Q: What does r²SCAN give for Lu5CuSe6S2 (R3m)?
A: The volume is 25.9 Å³/atom.

Task: estimate the PBEsol+DMFT result for WTa2Co (No. 166).
Answer: largest lasting moment of a d shell in the paramagnet 0.314 μB, largest instantaneous moment of a d shell 1.479 μB and mass enhancement of the quasiparticles 1.221

Task: estimate the PBEsol+U result for Na3Mn2BiO6 (C2/m) (at 5 GPa).
Answer: largest spin moment on one atom 3.663 μB

Task: estimate the PET-OMAD-S (machine-learned potential) result for Zr3GeAs (Cmcm).
Answer: lowest optical phonon at the zone centre (negative if imaginary) 64.65 cm⁻¹

Q: What does HSE06 give for Mn3Co3Pt2Ni2 (No. 99) (remark: doubtful: the cell isn't fully relaxed)?
A: The formation energy is -0.44 eV/atom.

Task: estimate the MACE-MPA-0 (machine-learned potential) result for CdIn2GeAs4 (No. 121).
Answer: volume 28.1 Å³/atom

Q: What does HSEsol give for Cr6GaP (No. 200) (remark: without LO-TO splitting)?
A: The highest zone-center phonon frequency is 389 cm-1.

Task: estimate the r²SCAN result for HTT La2NiO4 (remark: not the ground state).
Answer: volume 13.5 Å³/atom
As measured, it has a volume of 13.52 Å³/atom (diffraction).

Q: What does HSE06 give for BeZnSeTe (No. 17)?
A: The density is 5.140 g/cm³ and the mean distance to the nearest neighbour is 2.383 Å.

Q: What does LDA give for V3In (No. 194) (remark: doubtful: the average over energy may be far from the value at the Fermi level itself, and can even change the other way)?
A: The density of states within about 0.2 eV of the Fermi level is 1.452 states/eV per atom.

Task: estimate the r²SCAN result for TaNbWMo (F-43m) (+1.5% uniaxial strain along [001]).
Answer: density of states within about 0.2 eV of the Fermi level 0.649 states/eV per atom, mean Fermi velocity 7.292 10⁵ m/s, energy relative to the unstrained cell 2.794 meV/atom and uniaxial stress, positive in tension 3.700 GPa

Task: estimate the PBEsol result for Mn14FeSn (No. 38) (remark: doubtful).
Answer: density 8.926 g/cm³, mean distance to the nearest neighbour 2.366 Å, lattice constant a 8.110 Å, lattice constant b 4.959 Å, lattice constant c 8.731 Å and mean distance from the Sn site to its 12 nearest neighbours 2.566 Å

Task: estimate the HSE06 result for Co2Cu2NiAl5 (No. 2).
Answer: density of states within about 0.4 eV of the Fermi level 0.327 states/eV per atom

Task: estimate the HSE06 result for NbAg2 (No. 191).
Answer: volume 17.1 Å³/atom

Task: estimate the PBEsol result for TaWS5 (No. 15).
Answer: volume 21.0 Å³/atom

Task: estimate the HSE06 result for MgBe3Ge4P8 (No. 5) (-2.25% isotropic strain within the (001) plane).
Answer: lattice constant a 7.305 Å, lattice constant b 10.34 Å, lattice constant c 7.580 Å, density 3.422 g/cm³, mean distance to the nearest neighbour 2.199 Å and shortest distance from P to its first shell of neighbours 2.114 Å